Calculated properties

[PBE] Sb3GaAs4 (R3m): ΔE_f = 0.03 eV atom⁻¹
[r²SCAN+D3(BJ)] Nb2WMoSe8 (Pmm2): mean atomic volume = 21.2 Å³ per atom
[PBE] La3Co3Sb4 (I-43d): maximum local spin moment = 1.030 Bohr magnetons
[r2SCAN] PtNi3Al4 (Pm) (remark: doubtful: it includes the strain energy of another functional's geometry): ΔE_f = -0.71 eV atom⁻¹
[PBE] AgCl (F-43m): theoretical energy band gap = 1.19 eV [measured: AgCl (Fm-3m): band gap = 3.0 eV]
[PET-OMat-S (machine-learned potential)] Mo5W3 (Im-3m): ΔE_f = -0.01 eV atom⁻¹
[PET-OMat-S (machine-learned potential)] TaPb2CGe2 (P3m1): mean atomic volume = 23.4 Å³ per atom
[PBE] Ca2TiCrO6 (P4/mmm): net magnetization = 0.20 μ_B/atom
[PBE] Zn2MnSi (Fm-3m), external pressure of 12 GPa: lattice constant a = 5.947 Å, density = 6.753 g/cc, average nearest-neighbor distance = 2.575 Å, average nearest-neighbor distance at the 8-coordinate Mn site = 2.575 Å
[PET-OMat-S (machine-learned potential)] LaGdB8C4 (I4/mmm): lowest Γ-point phonon frequency excluding acoustic modes (imaginary reported as negative) = -111.9 cm^-1
[HSE06] InN: theoretical energy band gap = 0.73 eV [measured: band gap = 0.7 eV (approximate)]
[PBE] Ni (Im-3m): average DOS within approximately ±0.2 eV of the Fermi level = 1.643 states/eV per atom, average Fermi velocity = 2.660 10⁵ m/s, electron spin polarization in an energy window around E_F = -74.37 %, maximum local spin moment = 0.588 Bohr magnetons [measured: Ni (fcc, Fm-3m): ordered moment = 0.6 μB (for Ni, 0 K, neutron diffraction)]
[PBEsol] In2AlP2As (Cm), -2% uniaxial strain along [010]: strain energy = 2.948 meV atom⁻¹, longitudinal stress in uniaxial tension (+) or compression (−) = -1.929 GPa
[PBEsol] GeSi3O8 (P2/m), uniaxial strain ∥ [100]: +3%: theoretical energy band gap = 3.76 eV
[PBEsol] SrZn2Sb2 (P-3m1), at 2 GPa: mean atomic volume = 25.5 Å³ per atom [measured: SrZn2Sb2 (P-3m1) at ambient pressure: volume = 27.06 Å³/atom (diffraction)]
[r2SCAN] HfMoN2 (P-6m2), same cell size and shape as HfZrN2 (remark: doubtful): average Fermi velocity = 3.168 10⁵ m/s
[WC] Co7PtPd6 (P4/mmm), external pressure of 12 GPa: net magnetization = 1.07 μ_B/atom
[PBEsol] Zn3SSeTe (P3m1): lowest Γ-point phonon frequency excluding acoustic modes (imaginary reported as negative) = 41.46 cm^-1
[PBEsol] Pb11Bi (Pmm2), -1.6% uniaxial strain along [001] (remark: doubtful: the k-mesh, or the interpolation on it, may be too coarse): strain energy = 1.578 meV atom⁻¹, longitudinal stress in uniaxial tension (+) or compression (−) = -1.125 GPa
[rev-vdW-DF2] Sn4AsF4Cl (Cm), external pressure of 4.5 GPa (remark: doubtful: the gap is so narrow that the bands may be crossed or inverted): theoretical energy band gap = 0.08 eV
[PBEsol] MnIrB2P2 (P1) (remark: doubtful): average DOS within approximately ±0.2 eV of the Fermi level = 0.191 states/eV per atom
[PBE0] In3GaP2As2 (P3m1): theoretical direct band gap = 1.319 eV
[PBEsol] Pt5Pd3Si8 (Pm), external pressure of 4.5 GPa: average DOS within approximately ±0.4 eV of the Fermi level = 0.248 states/eV per atom
[vdW-DF2] MgZn3O4 (P-43m): hole conductivity effective mass (directional harmonic mean) = 0.653 m₀